Calculated properties

We ran DFT (PBEsol) on ordered AlP0.5As0.5 [#160] and found that its lattice constant a is 3.942 Å, its lattice constant c is 19.32 Å, its density is 3.064 g/cm³, its mean distance to the nearest neighbour is 2.393 Å, its shortest distance from P to its first shell of neighbours is 2.371 Å and its longest distance from P to its first shell of neighbours is 2.396 Å.
We ran GW (G0W0 from PBE) on CsAgMgSe2 [#115] and found that its calculated band gap is 1.0 eV.
We ran DFT (PBEsol) on In4Al2P3As3 [Pmm2] (-2% biaxial strain in the (001) plane) and found that its lattice constant a is 4.041 Å, its lattice constant b is 4.059 Å, its lattice constant c is 17.89 Å, its density is 4.703 g/cm³, its mean distance to the nearest neighbour is 2.482 Å and its shortest distance from P to its first shell of neighbours is 2.394 Å.
When Ti3CN2 [#11] (biaxial ε_∥ = -2%, (001) plane) is calculated with PET-OMat-S (machine-learned potential), the energy relative to the unstrained cell is 13.57 meV/atom and the mean in-plane stress, positive in tension is -11.40 GPa.
When HfNbO4 [#115] is calculated with DFT (PBEsol), the formation energy is -3.0 eV per atom.
We ran DFT (PBEsol) on PdAuSn8 [#21] (under uniaxial strain of +1.6% in the [010] direction, other dimensions fixed) and found that its uniaxial stress, positive in tension is 1.219 GPa.
When Sc2In [#194] (+1% (11-20) biaxial strain, out-of-plane dimension fixed) is calculated with DFT (PBEsol), the mean distance to the nearest neighbour is 2.973 Å, the shortest distance from Sc to its first shell of neighbours is 2.893 Å and the longest distance from Sc to its first shell of neighbours is 3.314 Å.
When Cu2GaAlO4 [#164] is calculated with MACE-MPA-0 (machine-learned potential), the lowest optical phonon at the zone centre (negative if imaginary) is 62.42 cm⁻¹.
When CoSb2O6 [P42/mnm] is calculated with DFT (PBEsol), the volume is 11 Å³ per atom. In experiments on it, the volume is 11.14 Å³/atom (diffraction).
When Si2GeO6 [#21] is calculated with HSE06@PBE, the calculated band gap is 6.4 eV.
We ran DFT-LDA on 3R-WS2 (under an applied pressure of 1 GPa) and found that its calculated band gap is 0.8 eV. Experiment gives WS2 (3R, R3m) at ambient pressure an optical gap of 2.07 eV.
When Al3AsSb2 [#156] is calculated with r2SCAN meta-GGA, the hole mass (harmonic mean over directions) is 0.206 m_e.
We ran DFT-LDA on Ag5CuSb2 [#25] and found that its volume is 18 Å³ per atom.
When ZrTiMo2Si4 [#25] (uniaxial strain ∥ [001]: -1%) is calculated with r2SCAN meta-GGA, the density of states within about 0.2 eV of the Fermi level is 0.521 states/eV per atom, the energy relative to the unstrained cell is 0.729 meV/atom and the uniaxial stress, positive in tension is -1.310 GPa.
We ran PBE+D3(BJ) on NbReS2Se2 [Cm] and found that its density is 7.398 g/cm³, its mean distance to the nearest neighbour is 2.444 Å, its lattice constant a is 12.51 Å, its lattice constant b is 3.241 Å, its lattice constant c is 5.616 Å and its β of the conventional cell is 98.75 °.
When BiAl3O6 [#6] is calculated with DFT (PBE) (remark: doubtful: the gap is so narrow that the bands may be inverted), the mean electron effective mass is 0.85 electron masses.
We ran GLLB-SC on InGa3P2As2 [#25] and found that its mean electron effective mass is 0.08 electron masses.
We ran DFT (PBE) on Be2Ge [#225] (biaxial ε_∥ = +0.75%, (110) plane) and found that its volume is 13 Å³ per atom.
We ran MACE-MPA-0 (machine-learned potential) on Al2O3 [#160] and found that its energy relative to the R-3c structure is 93.28 meV/atom.
We ran PW91 on MoAg [R-3m] (remark: doubtful) and found that its mean Fermi velocity is 6.110 10⁵ m/s.
We ran GFN1-xTB (tight binding) on ordered Sn0.25Ge0.75 [#186] and found that its volume is 26 Å³ per atom.
We ran GW (G0W0 from PBE) on LiCaGaP2 [#119] and found that its calculated band gap is 1.2 eV.
When NaLuHf2O6 [#25] is calculated with DFT (PBEsol), the formation energy is -3.3 eV per atom.
When HfCoNiSi2 [I-4m2] is calculated with DFT (PBEsol), the density of states within about 0.4 eV of the Fermi level is 0.670 states/eV per atom and the energy relative to the P4/nmm order is 24.97 meV/atom.
When Ga4Al2P3As3 [#156] (uniaxial strain ∥ [11-20]: +0.5%) is calculated with DFT-LDA, the mean electron effective mass is 0.11 electron masses.
We ran DFT (PBE) on Tm2Co3Sn [P63/mmc] and found that its formation energy is -0.3 eV per atom.
When In2PBr [#160] is calculated with PBE+D3(BJ), the elastic constant C13 is 9.78 GPa, the elastic constant C33 is 25.34 GPa, the elastic constant C44 is 4.06 GPa and the Poisson's ratio (Hill average) is 0.322.
When glaserite-type K3NaSe2O8 is calculated with rVV10 (remark: doubtful), the hole mass (harmonic mean over directions) is 5.112 m_e.
When wurtzite ZnO [#186] (uniaxial strain ∥ [0001]: -1.2%) is calculated with DFT (PBE), the energy relative to the unstrained cell is 0.814 meV/atom and the uniaxial stress, positive in tension is -1.613 GPa.
When TiNbN2 [#187] is calculated with PET-OMAD-S (machine-learned potential), the elastic constant C44 is 120.5 GPa, the Poisson's ratio (Hill average) is 0.274, the longitudinal speed of sound in a polycrystal is 8.105 km/s, the transverse speed of sound in a polycrystal is 4.524 km/s and the elastic Debye temperature is 699.2 K.
We ran DFT (PBEsol) on Ba2CaWS6 [I4/m] (remark: doubtful: the gap is so narrow that the bands may be inverted) and found that its hole mass (harmonic mean over directions) is 0.357 m_e.
We ran DFT-LDA on TiNb3Ru4 [Cmmm] and found that its volume is 15 Å³ per atom.